First-principles data

crystal, space group, functional, remark, result
Ca2MgCdS4, #10, r²SCAN+rVV10, -, enthalpy of formation -1.8 eV atom⁻¹
LaCo2Al, Pmma, DFT (r2SCAN), the magnetic order is undecided, largest atomic magnetic moment 1.72 Bohr magnetons; J_s 0.00 T; absolute spin polarisation at the Fermi level 0.00 %; energy of the lowest non-ferromagnetic order relative to the ferromagnetic state -1 meV per magnetic atom
KTi2O2N, #164, DFT (r2SCAN), -, magnetization M 0.0 μ_B/atom
Sn2Ir3O10, #65, DFT (r2SCAN), the magnetic order is undecided, magnetization M 0.0 μ_B/atom
Sr16PdSn7O32, #10, r²SCANh, -, volume 15 Å^3/atom
UB6O12, R-3, r²SCAN+rVV10, -, B_0 16 GPa
NaAlS2, I-42d, "r²SCAN, without spin-orbit coupling, over all directions", -, electron band mass 0.31 m_e
Ba5(BO3)3Br, #62, "an estimate of Ce³⁺'s light (r²SCAN+U ΔSCF and a learned potential's force constants, scaled to measurement)", -, estimated Ce³⁺ 5d–4f photoluminescence (PL) energy 3.43 eV